Simulation summary

Formula	Symmetry	Case	experimental value	Method	Remark	Result
Ba2TiSnO6	P4/mmm, tetragonal	-	-	r²SCANh	-	theoretical band gap 3.1 eV
TiPb2TaO6	Pmm2, orthorhombic	-	-	PET-OMat-S (machine-learned potential)	-	Voigt–Reuss–Hill shear modulus 73.02 GPa; Hill Young's modulus EH 188.5 GPa; Poisson's ratio (Hill) 0.291; speed of sound (longitudinal, polycrystalline) 5.162 km s⁻¹; aggregate shear-wave velocity VS 2.804 km s⁻¹; elastic-constant Debye temperature TD 393.9 K
WReS2Se2	P3m1	-	-	rev-vdW-DF2	-	theoretical band gap 0.0 eV
SnHgTeSe	-	2D form, uniaxial strain of -0.75% in the sheet plane, transverse to the shortest primitive vector	-	GGA-PBE	doubtful: the k-mesh, or the interpolation on it, may be too coarse	density of states within about 0.2 eV of the Fermi energy 0.412 states/eV per atom
Ba2ZrSnO6	Fm-3m, cubic	at 4 GPa	BaZr0.5Sn0.5O3 (alloy, Pm-3m) at ambient pressure: band gap = 4.2 eV (UV-vis diffuse reflectance at room temperature)	HSE06@PBE	-	theoretical Eg (direct) 6.430 eV
Ni	Fm-3m	-	ordered moment = 0.6 μB (fcc, for Ni, 0 K, neutron diffraction)	WC	-	density of states within about 0.2 eV of the Fermi energy 1.637 states/eV per atom; Fermi-surface average of vF 2.884 10⁵ m/s; spin polarization ratio near the Fermi energy -78.75 %; largest local magnetic moment (spin contribution) 0.623 Bohr magnetons
Fe3Ni8Si5	Pm-3m, cubic	-	-	GGA-PBE	-	lattice parameter a 5.636 angstrom
GeNb3C3Sn	P3m1, trigonal	-	-	rev-vdW-DF2	-	density of states within about 0.2 eV of the Fermi energy 0.488 states/eV per atom
PtFe	R-3m, rhombohedral	-	PtFe (tetraferroplatinum, P4/mmm): density = 15.07 g/cm³	GGA-PBEsol	-	ρ 15.33 g cm⁻³; mean nearest-neighbour (NN) spacing 2.666 angstrom; lattice parameter a 2.691 angstrom; lattice constant c 13.00 angstrom; average of the 12 shortest interatomic distances from the Pt site 2.679 angstrom
W2S3Se	Pmm2, orthorhombic	uniaxially strained by +2% along [001]	-	PET-OMAD-S+D3(BJ) (machine-learned potential)	-	strain energy per atom 4.565 meV per atom; uniaxial stress σ (positive in tension) 4.322 GPa
Si2GeO6	C2, monoclinic	+2.4% isotropic strain within the (001) plane	-	PET-OMat-S (machine-learned potential)	-	strain energy per atom 3.926 meV per atom; mean in-plane stress (negative in compression) 1.853 GPa
Mg4MnO5	R-3m, rhombohedral	-	-	rigid-ion Morse (force field)	-	C44 93.81 GPa
KNaH2Te2	Pm, monoclinic	uniaxially strained by +2.4% along [010]	-	PET-MAD-S 1.6 (machine-learned potential)	-	strain energy per atom 0.579 meV per atom; uniaxial stress σ (positive in tension) 0.300 GPa
V2SeS	Pmmn	+0.8% biaxial strain in the (010) plane	-	GGA-PBEsol	-	density of states within about 0.2 eV of the Fermi energy 0.871 states/eV per atom; strain energy per atom 1.161 meV per atom; mean in-plane stress (negative in compression) 1.646 GPa
ZrO2	Pca2_1, orthorhombic	-	volume = 11.28 Å³/atom (diffraction)	GGA-PBEsol	-	volume 11 Å3/atom
rock-salt NaCl	Fm-3m	+2% uniaxial strain along [001]	-	GGA-PBEsol	-	strain energy per atom 0.991 meV per atom; uniaxial stress σ (positive in tension) 0.930 GPa
Cu3PBi	P-6m2, hexagonal	-	-	revTPSS	-	density of states within about 0.2 eV of the Fermi energy 0.498 states/eV per atom
wurtzite GaN	P6_3mc, hexagonal	+2% isotropic strain within the (0001) plane	unstrained GaN (wurtzite, P63mc): hole mass = 0.8 m_e	DFT-LDA	-	direction-averaged hole mass mh (harmonic mean) 0.369 m0; strain energy per atom 11.70 meV per atom; mean in-plane stress (negative in compression) 8.080 GPa
rock salt CsBr	Fm-3m, cubic	-3% isotropic strain within the (001) plane	-	GGA-PBE	-	frequency of the lowest Γ-point optical mode (negative values denote imaginary frequencies) 54.52 cm^-1
ZrTaNb4N6	P3m1, trigonal	at 20 GPa	-	rSCAN	-	density of states within about 0.4 eV of the Fermi energy 0.405 states/eV per atom
PbSn	R-3m, rhombohedral	-	-	LDA (VWN)	doubtful: it includes the strain energy of another functional's geometry	relative energy E_rel (reference: P2/c structure) -29.85 meV per atom
SnSi4C3Ge2	P3m1, trigonal	-	-	PET-OMAD-S (machine-learned potential)	doubtful: it includes the strain energy of another functional's geometry	enthalpy of formation 0.1 eV atom⁻¹
beta-NiZn	Pm-3m	-1.2% uniaxial strain along [001]	-	r²SCAN	-	frequency of the lowest Γ-point optical mode (negative values denote imaginary frequencies) 247.0 cm^-1
ScB5N6	P-62m, hexagonal	at the lattice parameters of AlB5N6	-	rev-vdW-DF2	-	me* 0.71 m0
EuNiGe	P2_1/c, monoclinic	-	-	PBE+U	-	enthalpy of formation -0.5 eV atom⁻¹
In2TeP	Imma, orthorhombic	-	-	PBEsol+D3(BJ)	-	density of states within about 0.2 eV of the Fermi energy 0.209 states/eV per atom
Sc2GaN3	I4/mmm, tetragonal	-	-	DFT-LDA	-	volume 10 Å3/atom
ScNbSi2	Pmc2_1, orthorhombic	-	-	revPBE	doubtful: it includes the strain energy of another functional's geometry	enthalpy of formation -0.7 eV atom⁻¹
Ba2ZrTiO6	Fm-3m	-	-	GGA-PBE	-	volume 14 Å3/atom
SrIn2Se4	Cccm, orthorhombic	-	-	r²SCAN	-	me* 0.23 m0
Ti3ReS8	P-6m2, hexagonal	-	-	PBE+D3(BJ)	-	largest local magnetic moment (spin contribution) 0.142 Bohr magnetons
Fe3CoNi8	Pmmm	-1.2% biaxial strain in the (001) plane	-	GGA-PBEsol	-	density of states within about 0.4 eV of the Fermi energy 0.828 states/eV per atom; spin polarization ratio near the Fermi energy -54.27 %; largest local magnetic moment (spin contribution) 2.820 Bohr magnetons; strain energy per atom 2.996 meV per atom; mean in-plane stress (negative in compression) -3.710 GPa